Calculated properties

Task: estimate the HSE06 result for MgH2 (Fd-3m).
Answer: calculated bandgap 5.51 eV

Task: estimate the HSE06 result for CsTl4F5 (C2/m).
Answer: calculated bandgap 3.37 eV

Task: estimate the HSE06 result for Cs2Pb2S3 (R32).
Answer: calculated bandgap 1.66 eV

Q: What does r²SCAN+rVV10 give for CsY2AsS2 (P-3m1)?
A: The calculated bandgap is 0.93 eV.

Q: What does HSE06 give for KSn2IrS6 (C2/m)?
A: The calculated bandgap is 2.63 eV.

Q: What does HSE06 give for Rb2Tl2In (Fmm2)?
A: The calculated bandgap is 0.00 eV.

Task: estimate the HSE06 result for Tl2Hg3Se4 (C2/c).
Answer: calculated bandgap 1.91 eV
Experiment gives it an optical gap of 1.57 eV (at an unstated temperature).

Q: What does HSE06 give for barium sulfite (BaSO3) (P2_1/m)?
A: The calculated bandgap is 5.88 eV.

Task: estimate the HSE06 result for Ra2PbTeO6 (R-3).
Answer: calculated bandgap 2.84 eV

Task: estimate the HSE06 result for CsNa5As2 (P-3m1).
Answer: calculated bandgap 0.00 eV

Q: What does r2SCAN give for TiH (Fm-3m)?
A: The calculated bandgap is 0.00 eV.

Q: What does r²SCAN+U give for Fe3VO6 (C2)?
A: The calculated bandgap is 1.06 eV.

Q: What does r2SCAN give for Y3Pt6Al5 (Immm)?
A: The calculated bandgap is 0.00 eV.

Q: What does HSE06 give for lithium fluoride (LiF) (Pm-3n)?
A: The calculated bandgap is 8.79 eV.
In experiments on LiF (Fm-3m), the band gap is 13.6 eV (direct).

Q: What does HSE06 give for Pm4Lu2O9 (Cm) (remark: 4f levels left out)?
A: The calculated bandgap is 5.20 eV.

Task: estimate the HSE06 result for NaLi2AlF6 (Pc).
Answer: calculated bandgap 10.50 eV